Simulation summary

Within DFT (PBEsol), Co2FeMn in P4mm (remark: doubtful) is found to have a formation energy of 0.04 eV/atom.
A 2D sheet of ordered Hf0.5Zr0.5SSe in Cm (layer number N = 1) was studied in r²SCAN+D3(BJ), where its formation energy equals -1.64 eV/atom.
ordered Sn0.5Si0.5Ge2Pb in Amm2 was studied in DFT (PBE), where its formation energy equals 0.19 eV/atom.
Within PET-MAD-S 1.6 (machine-learned potential), a 2D sheet of ordered Sn0.5Ge0.5Sb2Te4 in C2/m (layer number N = 1) (remark: doubtful: it includes the strain energy of another functional's geometry) is found to have a formation energy of -0.13 eV/atom.
Within PET-OMAD-S (machine-learned potential), ZrHfN2 in P4/mmm is found to have a formation energy of -1.96 eV/atom.
TiZrN in Pmn21 was studied in PET-MAD-S 1.6 (machine-learned potential), where its formation energy equals -1.40 eV/atom.
PtFeSi2 in P21 was studied in PET-OMat-S (machine-learned potential), where its formation energy equals -0.43 eV/atom.
ordered Sc0.5In0.25Al0.25N in P3m1 was studied in DFT (PBE), where its formation energy equals -1.09 eV/atom.
Within PET-OMat-S (machine-learned potential), Zr4Co7Si6 in Im-3m is found to have a formation energy of -0.78 eV/atom.
MgHg3S2O2 in P3m1 was studied in DFT (PBEsol), where its formation energy equals -0.58 eV/atom.
Within DFT (PBEsol), a 2D sheet of ordered AlTe0.5Se0.25S0.25 is found to have a formation energy of -0.47 eV/atom.
Within MACE-MPA-0 (machine-learned potential), ordered Si0.5Sn0.5 in R-3m is found to have a formation energy of 0.16 eV/atom.
Within DFT (PBEsol), ScY3B8 in P6/mmm is found to have a formation energy of -0.68 eV/atom.
Nb3ZrHfCN4 in Imm2 was studied in SevenNet-0 (machine-learned potential), where its formation energy equals -1.16 eV/atom.
Within DFT (PBE), TiTaO4 in Cmmm is found to have a formation energy of -2.86 eV/atom.
Within DFT (r2SCAN), Al4CuPt3 in R3 is found to have a formation energy of -0.91 eV/atom.
Within PET-OMAD-S+D3(BJ) (machine-learned potential), H4NBr phase IV is found to have a formation energy of -0.71 eV/atom. In experiments on H4NBr (solid, Pm-3m), the formation enthalpy is -270 kJ/mol (298 K).
Within DFT (PBEsol), ordered Hf0.75Zr0.25PtGe in P-43m is found to have a formation energy of -0.99 eV/atom.
A15 Nb3Al in Pm-3n was studied in rev-vdW-DF2, where its formation energy equals -0.17 eV/atom. As measured, it has a formation enthalpy of -77 kJ/mol (powder, 298 K, Knudsen effusion vapour pressure).
CeSrO3 in P3m1 was studied in SCAN (remark: doubtful: it includes the strain energy of another functional's geometry), where its formation energy equals -3.45 eV/atom. Experimentally, CeSrO3 (Pnma) has a formation enthalpy of -1687 kJ/mol (298.15 K, solution calorimetry in HCl + KI).
NiTiSi2 in Pmn21 was studied in PET-OMat-S (machine-learned potential), where its formation energy equals -0.54 eV/atom.
Within r²SCAN+D3(BJ), SnHfTe4 in P2/m is found to have a formation energy of -0.53 eV/atom.
HfCeN2 in P4/mmm was studied in DFT (PBEsol), where its formation energy equals -1.65 eV/atom.
Within DFT (r2SCAN), PdTiGe in P-62m is found to have a formation energy of -0.71 eV/atom.
Within DFT (PBEsol), IrRhO4 in Pmn21 is found to have a formation energy of -0.93 eV/atom.
rock-salt BiSc in Fm-3m was studied in DFT (PBEsol), where its formation energy equals -0.73 eV/atom.
Within PET-MAD-S 1.6 (machine-learned potential), Al4As3F3 in Cm is found to have a formation energy of -1.73 eV/atom.
Within DFT (LDA), CsI3 in Pnma (remark: doubtful: it includes the strain energy of another functional's geometry) is found to have a formation energy of -1.26 eV/atom. Experiment gives it a formation enthalpy of -361.9 kJ/mol (298.15 K, National Bureau of Standards evaluation of measurements).
InSc2YN4 in I-4m2 was studied in PW91 (remark: doubtful: it includes the strain energy of another functional's geometry), where its formation energy equals -1.52 eV/atom.
SnSrO3 in Imma was studied in optB86b-vdW (remark: doubtful: it includes the strain energy of another functional's geometry), where its formation energy equals -2.47 eV/atom.
Within DFT (r2SCAN), ordered In0.5Ga0.5S0.25Se0.75 in Cm (remark: doubtful: it includes the strain energy of another functional's geometry) is found to have a formation energy of -0.68 eV/atom.
Within DFT (LDA), zinc-blende InP in F-43m (remark: doubtful: it includes the strain energy of another functional's geometry) is found to have a formation energy of -0.21 eV/atom. In experiments on it, the formation enthalpy is -0.46 eV/atom (298 K).